First-principles data

- Bi12GeO20 (I23): r²SCAN E_form -1.36 eV/atom
- CaHf4CN4(0001) surface (R-3m): r²SCAN (remark: on (0001), N next to Ca, H to Ca and N) activation barrier E_a for NH3(ads) dissociation calculated with the r2SCAN functional 0.75 eV, r²SCAN transition state energy for dissociative chemisorption of NH3 -0.26 eV
- NaSbTe2 (Fd-3m): DD-RSH-CAM with spin-orbit coupling calculated E_g 1.23 eV; vs lab value: NaSbTe2 (alloy, Fm-3m): band gap = 0.47 eV
- Y2Sc2SnSiO (P4/nmm): r²SCAN volumetric mass density 4.58 g/cm^3, energy above the convex hull of competing phases 247 meV/atom, cohesive energy (E_coh) 5.18 eV/atom, DOS at the Fermi level 0.24 per eV per atom
- ordered BeSe0.75S0.25 (Pmn21): r²SCAN E_form -0.99 eV/atom
- Ir2Si3S3 (R-3): derived from a search for surface states (r2SCAN) (remark: may differ on a face or cut of like energy) bulk bandgap retention at the surface with a semilocal functional 63 %
- red lead (Pb3O4), (110)-oriented surface: r²SCAN H adsorption energy at an anion site -0.45 eV
- Ti2BC (C2/m): a learned potential, on a structure that the potential relaxed and DFT didn't E_f (MLIP energy and geometry, not DFT-relaxed) -0.887 eV/atom, machine-learned force field energy above the hull of competing phases (MLFF-optimised geometry, not optimised by DFT) 22 meV/atom
- Ca2Th2Ge3 (I213): r²SCAN volumetric mass density 6.63 g/cm^3, energy above the convex hull of competing phases 83 meV/atom, cohesive energy (E_coh) 4.70 eV/atom, DOS at the Fermi level 0.02 per eV per atom
- Re3B4(10-10) surface (P63/mmc): GGA-PBEsol specific surface energy 3.65 J/m²
- Bi2WO6 (C2/m): DD-RSH-CAM with spin-orbit coupling offset of the lowest direct gap above the band gap calculated with DD-RSH-CAM 0.18 eV
- TaSeBr (C2/m): PBEsol with the coupling to phonons electronic specific heat coefficient γ 3.55 mJ/(mol K²)
- strontium metasilicate (Pm-3m): r²SCAN vertical energy gap from the conduction band edge to the next band up 2.65 eV, minimum VB1–VB2 splitting over states near the VBM 0.00 eV, hole effective mass in the lightest direction 1.58 mₑ, largest principal effective mass of holes 1.58 mₑ, energy separation between the VBM and the opposite-spin valence band edge 0.00 eV, separation ΔE between the top valence band and the next lower band at the hole band edge 0.00 eV
- La6Zn4O13 (Cm): r2SCAN+U mean atomic volume 14.2 Å^3/atom
- Ba2GaTaO6 (Fm-3m): PBE0 total magnetic moment per atom 0.00 μB per atom
- TcB3O8 (P212121): r2SCAN+rVV10 mean atomic volume 14.2 Å^3/atom
- Ge31TcTe8Se24(10-11) surface (R3m): r2SCAN+rVV10 specific surface energy 0.30 J/m²
- BaCaGeO4 (Pnma): PBEsol, at the ground state's structure estimated energy separation from the Ce³⁺ 5d state to the conduction band minimum 0.23 eV
- GeSi4H2Br (C2/m): r2SCAN+rVV10 E_form -0.09 eV/atom
- pyrochlore cadmium pyroantimonate: HSE calculated lowest direct bandgap 2.38 eV, calculated fundamental gap including spin–orbit effects 2.24 eV
- Ni3Cd2Sn (Fmm2): r²SCAN calculated E_g 0.00 eV
- HfTiGe2AsTe (P4/nmm), spin-unpolarized: r2SCAN+rVV10 mean atomic volume 19.5 Å^3/atom
- K2Ra2BaO4 (Cm): r²SCAN bulk elastic modulus 32 GPa
- Ti2TaAl (I4/mmm): r²SCAN mean atomic volume 16.8 Å^3/atom